r²SCAN+D3(BJ) predicts that Cl substituting for Se (site 1 of 3) in TaSn3S4Se4 (Pm) (1 in 8) has a lattice constant a of 6.060 Å, a cell length b of 7.529 Å, a lattice constant c of 6.478 Å, an average distance from the dopant site to its 3 nearest neighbors of 2.778 Å and a relative change in volume per atom of 0.387 %. DFT-r2SCAN predicts that Rb5AgO2Te (#123) has a lattice constant a of 5.657 Å and a lattice constant c of 9.601 Å. DFT-PBEsol predicts that CoNi4Cu3 (#156) has a lattice constant a of 2.465 Å, a lattice constant c of 16.31 Å, a calculated density of 9.370 g cm⁻³, a mean nearest-neighbour (NN) spacing of 2.447 Å and a minimum atomic pair distance r_min of 2.418 Å. DFT-PBEsol gives a Ga atom occupying a Pb lattice site (site 1 of 4) in Pb7Se5Te2 (#12) (1 out of 21) a lattice constant a of 7.546 Å, a cell length b of 4.362 Å, a lattice constant c of 25.10 Å, an average distance from the dopant site to its 6 nearest neighbors of 2.877 Å and a relative change in volume per atom of -1.339 %. DFT-HSE06 gives Na2O (P42/mnm) a lattice constant a of 5.206 Å, a lattice constant c of 3.643 Å, a calculated density of 2.085 g cm⁻³, a mean nearest-neighbour (NN) spacing of 2.282 Å and an average distance between Na and its 3 nearest neighbours of 2.292 Å. Measurements on Na2O (Fm-3m) find a density of 2.395 g/cm³. DFT-r2SCAN gives CaRuGa2 (#62) a lattice constant a of 7.373 Å, a cell length b of 6.803 Å, a lattice constant c of 5.997 Å, a calculated density of 6.196 g cm⁻³, a mean nearest-neighbour (NN) spacing of 2.612 Å and a minimum atomic pair distance r_min of 2.528 Å. DFT-r2SCAN predicts that a Rh atom occupying a Ti lattice site in AlB2-type titanium diboride (1 out of 8) has a lattice constant a of 3.034 Å, a lattice constant c of 3.224 Å, an average distance from the dopant site to its 12 nearest neighbors of 2.411 Å and a relative change in volume per atom of 0.332 %. DFT-r2SCAN gives a Zn atom occupying an Ag lattice site in a sheet of Ag2TcBr6 (1 out of 8) a lattice constant a of 6.871 Å, a vertical height h between the lowest and highest atoms of 2.910 Å, an average distance from the dopant site to its 6 nearest neighbors of 2.646 Å and a relative variation of the area per atom of -1.380 %. DFT-r2SCAN gives a Sb atom occupying a Bi lattice site in Ba2Au7Bi (#115) (1 out of 4) a lattice constant a of 4.550 Å, a lattice constant c of 12.16 Å, an average distance from the dopant site to its 8 nearest neighbors of 3.017 Å and a relative change in volume per atom of -0.367 %. DFT-r2SCAN gives a Sr atom occupying an Y lattice site in YMnNi4 (#216) (1 out of 4) a lattice constant a of 6.925 Å, an average distance from the dopant site to its 16 nearest neighbors of 2.953 Å and a relative change in volume per atom of 1.601 %. DFT-HSE06 predicts that CaPS3 (#14) has a lattice constant a of 6.599 Å, a cell length b of 7.327 Å and a lattice constant c of 11.16 Å. Experiment gives it a = 6.532, b = 7.281, c = 11.101 Å (on the paper's own axes). DFT-r2SCAN gives a Ge atom occupying an In lattice site (site 2 of 3) in In3PAs2 (#4) (1 out of 12) a lattice constant a of 4.282 Å, a cell length b of 6.954 Å, a lattice constant c of 11.22 Å, an average distance from the dopant site to its 4 nearest neighbors of 2.500 Å and a relative change in volume per atom of -0.804 %.